With r²SCAN+rVV10, we obtain for CeUH2Br4 (P-6m2, No. 187) a volume of 24.3 Å³ per atom.
With r²SCAN, we obtain for La4RuIn12 (Im-3m) a volume of 25.8 Å³ per atom.
Calculations on EuZnGe (P6_3/mmc, No. 194) with r²SCAN yield a volume of 22.7 Å³ per atom.
With r²SCAN, we obtain for NaY2TaO6 (R3, No. 146) a volume of 13.6 Å³ per atom.
With r²SCAN, we obtain for Sr2HTeF (I-4m2) a volume of 22.7 Å³ per atom.
Calculations on Pt6Ga8Si (R-3, No. 148) with r²SCAN yield a volume of 16.3 Å³ per atom.
With r²SCAN, we obtain for BaLaAu3 (Cmcm) a volume of 28.3 Å³ per atom.
Calculations on Rb3Ac2NpSe6 (C2/m) with r²SCAN+rVV10 yield a volume of 34.6 Å³ per atom.
With r²SCAN, we obtain for YSc4 (I4/mmm, No. 139) a volume of 27.0 Å³ per atom.
Calculations on Rb3Na2US6 (C2/m, No. 12) with r²SCAN+rVV10 yield a volume of 27.5 Å³ per atom.
With r²SCAN, we obtain for Ni4Cu2Si7 (C2/m, No. 12) a volume of 13.0 Å³ per atom.
Calculations on LaTiAlGe2 (I-4m2, No. 119) with r²SCAN yield a volume of 20.3 Å³ per atom.
With r²SCAN, we obtain for SrLa2TeO7 (P2_1/c, No. 14) a volume of 14.4 Å³ per atom.
With r²SCAN+rVV10, we obtain for TlSn5Br12 (C2/m, No. 12) a volume of 34.0 Å³ per atom.
With r²SCAN, we obtain for Na5UO2(HSO4)(SO4)3·H2O (P-1, No. 2) a volume of 12.4 Å³ per atom. Measurements on it find a volume of 12.53 Å³/atom (293 K, diffraction).
With r²SCAN, we obtain for BaMgSn3 (I-4m2, No. 119) a volume of 31.4 Å³ per atom.